Calculated properties

Sn2Bi2Te2S3 (Cm) by r2SCAN+SOC => volume 31.2 A^3/atom
AlPt$_5$Sn (P4/mmm, tetragonal) by optB88-vdW => volume 17.5 A^3/atom
cubic perovskite FeO$_3$Sr (Pm-3m, cubic) by MACE-MPA-0 (machine-learned potential) => volume 12.1 A^3/atom
Cu3PTe4 (P-43m) by r2SCAN+SOC => volume 25.7 A^3/atom
Pd2Ni4ZnCd5 (I4/mmm), at 3 GPa by HSE12s => volume 14.7 A^3/atom
BaCdAsH (P4/nmm) by HSE06 => volume 23.3 A^3/atom
Sr2Al3Sn (R-3m) by MACE-MPA-0 (machine-learned potential) => volume 25.0 A^3/atom
Ge$_3$Pb (R-3m, rhombohedral) by HSEsol => volume 26.4 A^3/atom
BeGa$_2$N$_4$Si (I-42m, tetragonal) by SevenNet-0 (machine-learned potential) => volume 10.0 A^3/atom
PtRu$_2$Sc$_3$ (P4/mmm, tetragonal) by SevenNet-0 (machine-learned potential) => volume 17.0 A^3/atom
HgBe4STe4 (R3m) by SOGGA => volume 22.4 A^3/atom
Cd2HgZnSe4 (Cm), -0.8% biaxial strain in the (001) plane by Stillinger-Weber (force field) => volume 26.2 A^3/atom
Y4Sc2WO12 (P1) by vdW-DF2 => volume 13.7 A^3/atom
As$_4$SiSnZn$_2$ (I-4, tetragonal) by PBEsol => volume 23.1 A^3/atom
CdO (I4/m), +1.2% uniaxial strain along [100] by r²SCAN => volume 19.3 A^3/atom [measured: unstrained CdO (Fm-3m): volume = 12.94 Å³/atom (diffraction)]
CGaMo$_2$ MAX phase (P6$_3$/mmc, hexagonal) by r²SCAN => volume 13.2 A^3/atom